PtRhV (space group Cmmm, no. 65) | r2SCAN | ΔE_f -0.5 eV per atom
Cl₅CoMo (space group Cmcm, no. 63) | r2SCAN+U | theoretical density 2.93 g/cm³ | energy above the lowest-energy combination of other phases 37 meV per atom
FeKO₃ (space group P6₃/mmc, no. 194) | r2SCAN+U | theoretical density 3.41 g/cm³ | energy above the lowest-energy combination of other phases 133 meV per atom
K3Ni2Cl2F5 (space group I4/mmm) | r2SCAN+U | ΔE_f -2.4 eV per atom
CdCr₂Se₄ (space group P6₃mc, no. 186) | r2SCAN | theoretical density 5.69 g/cm³ | cohesive energy of the solid 3.37 eV per atom [measured: CdCr2Se4 (spinel, Fd-3m): density = 5.68 g/cm³]
KH3F4 (space group R-3c) | PBE | volume 13 Å^3/atom [measured: volume = 11.86 Å³/atom (diffraction)]
F₆Li₂MgMn (space group Pc, no. 7) | PBE | net magnetic moment μ 0.0 μ_B/atom
Ba2BC3N3 (space group P-1) | r2SCAN | ΔE_f -0.6 eV per atom
2H-BaMnO₃ (space group P6₃/mmc, no. 194) | PBE+U | volume 14 Å^3/atom [measured: volume = 13.54 Å³/atom (diffraction)]
BiLaNi₂O₆ (space group R3, no. 146), double counting: following, kelvin: 600 | PBEsol+DMFT at 600 K | proportion of states on the magnetic ions at the poorer edge of the DMFT band gap, defined as 0 if the gap is absent or set by a broad band 4 %
AgS₃Ta (space group Cmcm, no. 63) | r2SCAN+rVV10 | theoretical density 6.97 g/cm³ | energy above the lowest-energy combination of other phases -31 meV per atom | cohesive energy of the solid 4.96 eV per atom [measured: AgS3Ta (phase not stated): density = 6.82 g/cm³ (orthorhombic, layered)]
AuFNa₆Te₂ (space group Fm3̄m, no. 225) | PBE | volume 26 Å^3/atom
Cs₂OSe₂Sn (space group C2/m, no. 12) | r2SCAN+rVV10 | theoretical density 4.37 g/cm³ | cohesive energy of the solid 3.55 eV per atom
Li2S (space group P63mc) | HSE06 | ΔE_f -1.4 eV per atom [measured: Li2S (Fm-3m): formation enthalpy = -445.6 kJ/mol]
double perovskite Cs2NaScCl6 (space group Fm-3m) | r2SCAN+rVV10 | net magnetic moment μ 0.0 μ_B/atom
LiNbO3-type NiO₃Ti | r2SCAN+rVV10 | ΔE_f -2.5 eV per atom [measured: NiO3Ti (R-3): formation enthalpy = -1202.4 kJ/mol, or -2.4924 eV/atom (298 K)]